| Formula | Space group | Case | Functional | Remark | Calculated E_gap [eV] | measured |
|---|---|---|---|---|---|---|
| K2SiO3 (potassium metasilicate) | P2_1/c, #14 | - | HSE | it relaxed far from the starting structure | 5.40 | - |
| CsCu2I3 | Cmcm | - | r²SCANh | - | 3.11 | - |
| RbBiGeS4 | P2_1/c, #14 | - | r²SCAN+rVV10 | - | 2.11 | RbBiGeS4 (monoclinic): band gap 2.23 eV |
| Y3Sc2Al3O12 garnet | - | at the r2SCAN geometry | an optimally tuned hybrid with spin-orbit coupling | - | 7.27 | band gap 6.0 eV (garnet, 298 K) |
| InBr (indium(I) bromide) | Cmcm, #63 | geometry: r2SCAN-rVV10 | G0W0@r²SCAN | - | 1.85 | band gap 2.13 eV (single crystal, 2 K, wavelength-modulated absorption) |
| forsterite (magnesium orthosilicate) | Pnma, #62 | - | HSE | - | 6.70 | optical gap 8.4 eV (optical absorption and reflectivity) |
| IrS2 (iridium disulfide) | Pnma, #62 | at the r2SCAN geometry | evGW0 | - | 1.06 | optical gap 0.9 eV (orthorhombic, polycrystal, p-type) |
| C | Fd-3m | on the r2SCAN structure | B3LYP | - | 5.99 | band gap 5.47 eV (diamond, 300 K) |